Simulation summary

PdZn$_{2}$ (C2/m, no. 12) / MACE-MPA-0 (machine-learned potential) / wavenumber of the lowest-lying optical phonon at the Brillouin zone centre (negative if imaginary) 72.47 cm⁻¹
Cs$_{2}$LiVI$_{6}$ (P-3m1, no. 164), +1% uniaxial strain along [0001] / MS0 / net spin moment 0.20 Bohr magnetons per atom
WO$_{3}$ (P-42$_{1}$m, no. 113), +0.5% biaxial strain in the (110) plane / PBEsol / average volume per atom 14.0 Å3/atom [expt.: unstrained WO3 (P21/c): volume = 13.22 Å³/atom (diffraction)]
HfPtVS6 (P312), on the lattice of HfZrVS6 / sX-LDA / largest local spin magnetic moment μ$_{spin}$ 1.981 μ_B
Mg$_{4}$WTe$_{3}$O$_{16}$ (C2, no. 5), -3% biaxial strain in the (001) plane, other dimensions held / PBEsol / computed VBM–CBM gap 2.40 eV
GeSc2Te4 (I-4m2) / MACE-MPA-0 (machine-learned potential) / wavenumber of the lowest-lying optical phonon at the Brillouin zone centre (negative if imaginary) -43.01 cm⁻¹
MnPdPt$_{2}$Ni$_{2}$ (P2/m, no. 10), on the lattice of MnFePt2Ni2 / r2SCAN / DOS within ~0.4 eV of E$_{F}$ 0.986 states/eV per atom / largest local spin magnetic moment μ$_{spin}$ 3.816 μ_B
ordered Sr$_{0.5}$Ca$_{0.5}$O (P-3m1, no. 164), P-3m1 order with 25% unlike pairs / MVS / computed VBM–CBM gap 3.68 eV
Mo$_{2}$C (Pbcn, no. 60), +0.5% biaxial strain in the (100) plane / HISS / computed VBM–CBM gap 0.00 eV [expt.: unstrained Mo2C (alpha-Mo2C, orthorhombic, Pbcn): band gap = 0 eV (a metal, no gap)]
AuAg$_{2}$Sn$_{3}$ (P6$_{3}$/mmc, no. 194) / SevenNet-0 (machine-learned potential) / average volume per atom 23.8 Å3/atom
AuHSe (P-1) / HSE06+D3(BJ) (remark: doubtful: it includes the strain energy of another functional's geometry) / ΔE$_{f}$ 0.24 eV atom⁻¹
GeSi2O6 (C222), +1.6% biaxial strain in the (001) plane / LDA / computed minimum direct energy gap 4.611 eV
PdN$_{2}$F$_{14}$ (I4/m, no. 87), +1.5% biaxial strain in the (001) plane / DD-RSH-CAM / computed VBM–CBM gap 9.63 eV
Cs2ScI5 (P4/mmm), -1.5% uniaxial strain along [001] / optB86b-vdW (remark: doubtful) / directional harmonic mean hole mass ⟨1/m$_{h}$*⟩⁻¹ 0.961 m_e
WCd$_{6}$ (Fm-3m, no. 225) / r2SCAN / bulk modulus B 88 GPa
CrRhF$_{6}$ (P-31c, no. 163) / r2SCAN / directional harmonic mean hole mass ⟨1/m$_{h}$*⟩⁻¹ 4.458 m_e / largest local spin magnetic moment μ$_{spin}$ 2.838 μ_B
YSc$_{2}$In$_{2}$N$_{5}$ (C2/c, no. 15) / LAK (remark: doubtful: it includes the strain energy of another functional's geometry) / total-energy difference E − E(ordered Imm2) -2.045 meV atom⁻¹
Cu$_{2}$ZnSnSe$_{2}$Te$_{2}$ (C2, no. 5) / PET-MAD-S 1.6 (machine-learned potential) / ΔE$_{f}$ -0.38 eV atom⁻¹
W$_{2}$MoSi$_{2}$ (P4/mbm, no. 127) / r2SCAN / bulk modulus B 260 GPa
TaNb$_{2}$VN$_{4}$ (Pmm2, no. 25), at 9 GPa / PBEsol / wavenumber of the lowest-lying optical phonon at the Brillouin zone centre (negative if imaginary) 191.0 cm⁻¹
PtNiF$_{2}$ (R-3m, no. 166), +3.6% biaxial strain in the (0001) plane / mBEEF / DOS within ~0.2 eV of E$_{F}$ 0.714 states/eV per atom / Fermi velocity averaged over the Fermi surface 2.662 10⁵ m/s / spin polarization near the Fermi level 2.57 % / largest local spin magnetic moment μ$_{spin}$ 1.723 μ_B
NaFeO6I (P312), at 5 GPa / r2SCAN / largest local spin magnetic moment μ$_{spin}$ 1.796 μ_B / median of the energy distribution of optical transitions 4.809 eV
ordered Hf$_{0.5}$Zr$_{0.5}$Se$_{1.75}$Te$_{0.25}$ (Cm, no. 8) / rVV10 / average volume per atom 26.7 Å3/atom
C$_{5}$H$_{6}$IN$_{3}$O$_{2}$ (P2$_{1}$2$_{1}$2$_{1}$, no. 19) / r²SCAN+D3(BJ) / d$_{max}$ from O to its first coordination shell 1.231 Å
Nb2O5 (Pmma), +2% biaxial strain in the (001) plane / r2SCAN / directional harmonic mean hole mass ⟨1/m$_{h}$*⟩⁻¹ 1.819 m_e / average in-plane normal stress (+ tensile, − compressive) 8.272 GPa
In$_{2}$AlN$_{2}$Sb (P-3m1, no. 164) / PET-OMat-S (machine-learned potential) (remark: without LO-TO splitting) / highest optical phonon frequency at Γ 533 cm⁻¹
hexagonal close-packed Ru, +0.8% biaxial strain in the (0001) plane / EAM (force field) / strain energy 2.099 meV atom⁻¹ / average in-plane normal stress (+ tensile, − compressive) 1.831 GPa
ordered Cd$_{0.4}$Hg$_{0.6}$S$_{0.4}$Te$_{0.6}$ (Imm2, no. 44), at 4.5 GPa / r2SCAN / DOS within ~0.2 eV of E$_{F}$ 0.323 states/eV per atom
Ta$_{5}$AgIn$_{4}$ (P4/mmm, no. 123) / r²SCAN+rVV10 / DOS within ~0.2 eV of E$_{F}$ 0.532 states/eV per atom
GeO2 (Pa-3) / r²SCAN+SOC / average volume per atom 8.6 Å3/atom [expt.: GeO2 (P42/mnm): volume = 9.20 Å³/atom (diffraction)]
Cd$_{6}$S$_{2}$SeTe$_{3}$ (P3m1, no. 156), -0.8% biaxial strain in the (10-10) plane / Stillinger-Weber (force field) / strain energy 1.117 meV atom⁻¹ / average in-plane normal stress (+ tensile, − compressive) -0.754 GPa
ordered Ga$_{0.6}$Al$_{0.4}$P$_{0.8}$As$_{0.2}$ (R3m, no. 160), on the lattice of In3Al2P4As / AM05 / computed VBM–CBM gap 0.63 eV